Computed values

According to RPBE, tetragonal YNi₂Ge₂ (I4/mmm) (compare: unasked) has a RPBE equilibrium volume of 16.71 Å^3/atom and a RPBE formation energy of -0.665 eV/atom. At the RPBE level, hexagonal TiWC₂ (P6₃/mmc) (compare: mixture) shows a RPBE equilibrium volume of 10.34 Å^3/atom and a RPBE formation energy of -0.462 eV/atom. According to RPBE, Zr₂AlN MAX phase (compare: mixture) has a RPBE equilibrium volume of 16.78 Å^3/atom and a RPBE formation energy of -1.008 eV/atom. At the RPBE level, cubic MnNiSn (F4̄3m) (compare: mixture) shows a RPBE equilibrium volume of 17.73 Å^3/atom, a RPBE formation energy of -0.090 eV/atom and a largest atomic magnetic moment calculated with the RPBE functional of 3.56 μB. At the RPBE level, tetragonal Pt₂Si (compare: elements) shows a RPBE equilibrium volume of 16.05 Å^3/atom and a RPBE formation energy of -0.709 eV/atom. In experiments on it, the volume is 15.49 Å³/atom (diffraction) and the formation enthalpy is -190 kJ/mol, or -0.64 eV/atom (298.15 K, calorimetry). According to RPBE, orthorhombic MgTi₂Rh₅Pd₄ (Pmm2) (compare: mixture) has a RPBE equilibrium volume of 15.13 Å^3/atom and a RPBE formation energy of -0.548 eV/atom. At the RPBE level, tetragonal Ni₃PdS₄ (P4₂/m) (compare: mixture) shows a RPBE equilibrium volume of 15.85 Å^3/atom and a RPBE formation energy of -0.209 eV/atom. According to RPBE, rhombohedral Al₁₇Mo₄S₃₂ (R3m) (compare: mixture) has a RPBE equilibrium volume of 19.11 Å^3/atom, a RPBE formation energy of -0.924 eV/atom and a largest atomic magnetic moment calculated with the RPBE functional of 0.15 μB. At the RPBE level, tetragonal Ti₅Ga₃ (I4/mcm) (compare: elements) shows a RPBE equilibrium volume of 16.86 Å^3/atom, a RPBE formation energy of -0.410 eV/atom and a largest atomic magnetic moment calculated with the RPBE functional of 0.50 μB. When Ti5Ga3 (P63/mcm) is measured, the volume is 16.55 Å³/atom (diffraction). At the RPBE level, tetragonal Rb₂PtCl₄ (P4/mmm) (compare: mixture) shows a RPBE equilibrium volume of 38.31 Å^3/atom and a RPBE formation energy of -1.355 eV/atom. At the RPBE level, cubic LiTl₂LuF₆ (Fm3̄m) (compare: mixture) shows a RPBE equilibrium volume of 17.52 Å^3/atom and a RPBE formation energy of -2.826 eV/atom. At the RPBE level, monoclinic MnB₂O₄ (C2/c) (compare: mixture) shows a RPBE equilibrium volume of 9.12 Å^3/atom, a RPBE formation energy of -1.961 eV/atom and a largest atomic magnetic moment calculated with the RPBE functional of 4.13 μB. According to RPBE, Y2BiAs (R-3m) (compare: mixture) has a RPBE equilibrium volume of 28.78 Å^3/atom and a RPBE formation energy of -1.175 eV/atom. According to RPBE, tetragonal YB₄ (P4/mbm) (compare: elements) has a RPBE equilibrium volume of 10.34 Å^3/atom and a RPBE formation energy of -0.585 eV/atom. Experiment gives it a volume of 10.16 Å³/atom (diffraction) and a formation enthalpy of -261.7 kJ/mol (UB4 type, 298 K, reaction calorimetry with Pt). At the RPBE level, tetragonal NbNi₅Te₂ (I4/mmm) (compare: mixture) shows a RPBE equilibrium volume of 22.42 Å^3/atom and a RPBE formation energy of -0.239 eV/atom. According to RPBE, Heusler LiPd₂Si (compare: mixture) has a RPBE equilibrium volume of 13.50 Å^3/atom and a RPBE formation energy of -0.658 eV/atom. According to RPBE, hexagonal CsNiF₃ (compare: structure) has a RPBE equilibrium volume of 20.64 Å^3/atom, a RPBE formation energy of -2.114 eV/atom and a largest atomic magnetic moment calculated with the RPBE functional of 1.65 μB. Experimentally, it has a volume of 17.60 Å³/atom (diffraction). According to RPBE, PdAuSn8 (C222) (compare: mixture) has a RPBE equilibrium volume of 26.44 Å^3/atom and a RPBE formation energy of -0.120 eV/atom. At the RPBE level, hexagonal LaRh₃B₂ (P6/mmm) (compare: mixture) shows a RPBE equilibrium volume of 14.05 Å^3/atom and a RPBE formation energy of -0.656 eV/atom. In the lab, it shows a volume of 13.63 Å³/atom (diffraction). According to RPBE, orthorhombic Na₂S (Pnma) (compare: structure) has a RPBE equilibrium volume of 22.92 Å^3/atom and a RPBE formation energy of -1.000 eV/atom. Experimentally, Na2S (Fm-3m) has a volume of 23.39 Å³/atom (diffraction). Experimentally, Na2S (cubic, Fm-3m) has a formation enthalpy of -372 kJ/mol, or -1.29 eV/atom (298 K). At the RPBE level, tetragonal CsLa₂I₅ (I4/mcm) (compare: mixture) shows a RPBE equilibrium volume of 47.39 Å^3/atom and a RPBE formation energy of -1.378 eV/atom. According to RPBE, hexagonal YTiB₄ (P6/mmm) (compare: mixture) has a RPBE equilibrium volume of 10.36 Å^3/atom and a RPBE formation energy of -0.773 eV/atom. At the RPBE level, rhombohedral AlCmO₃ (R3̄c) (compare: elements) shows a RPBE equilibrium volume of 11.12 Å^3/atom, a RPBE formation energy of -2.907 eV/atom and a largest atomic magnetic moment calculated with the RPBE functional of 6.38 μB. According to RPBE, LiAlC (Pnma) (compare: mixture) has a RPBE equilibrium volume of 10.41 Å^3/atom and a RPBE formation energy of -0.094 eV/atom. According to RPBE, ScCo2B2 (I4/mmm) (compare: mixture) has a RPBE equilibrium volume of 10.44 Å^3/atom and a RPBE formation energy of -0.583 eV/atom. According to RPBE, half-Heusler ScPtSb (F-43m) (compare: mixture) has a RPBE equilibrium volume of 22.25 Å^3/atom and a RPBE formation energy of -1.145 eV/atom. According to RPBE, rhombohedral Na₂Mn₃Cl₈ (R3̄m) (compare: mixture) has a RPBE equilibrium volume of 26.40 Å^3/atom, a RPBE formation energy of -1.346 eV/atom and a largest atomic magnetic moment calculated with the RPBE functional of 4.45 μB. In the lab, it shows a volume of 24.19 Å³/atom (diffraction). According to RPBE, orthorhombic CaNi₅Si₃ (Cmcm) (compare: mixture) has a RPBE equilibrium volume of 14.34 Å^3/atom and a RPBE formation energy of -0.567 eV/atom. According to RPBE, YFe2B2 (I4/mmm) (compare: mixture) has a RPBE equilibrium volume of 12.57 Å^3/atom, a RPBE formation energy of -0.419 eV/atom and a largest atomic magnetic moment calculated with the RPBE functional of 0.74 μB. At the RPBE level, α-MoB (compare: elements) shows a RPBE equilibrium volume of 10.52 Å^3/atom and a RPBE formation energy of -0.507 eV/atom. When it is measured, the volume is 10.23 Å³/atom (diffraction) and the formation enthalpy is -104 kJ/mol (at 298 K). According to RPBE, orthorhombic YRhGe (Pnma) (compare: elements) has a RPBE equilibrium volume of 19.40 Å^3/atom and a RPBE formation energy of -0.960 eV/atom. According to RPBE, TlLuSe2 (R-3m) (compare: elements) has a RPBE equilibrium volume of 29.97 Å^3/atom and a RPBE formation energy of -1.299 eV/atom.